alpha-cristobalite SiO2 [P41212] by MACE-MPA-0+D3(BJ) (machine-learned potential) -> volume per atom 14.0 A^3/atom [expt.: volume = 14.27 Å³/atom (296 K, diffraction)]
BiSb3Se2Te4, free-standing 2D crystal by PET-MAD-S 1.6 (machine-learned potential) (remark: without LO-TO splitting) -> highest-frequency Γ mode without LO–TO splitting 195 cm⁻¹
PbSi4C5 [#160], -1.2% biaxial strain in the (0001) plane by GGA-PBE -> volume per atom 11.7 A^3/atom
BaAl2TiO6 [I-42m] by SevenNet-l3i5 (machine-learned potential) -> volume per atom 11.0 A^3/atom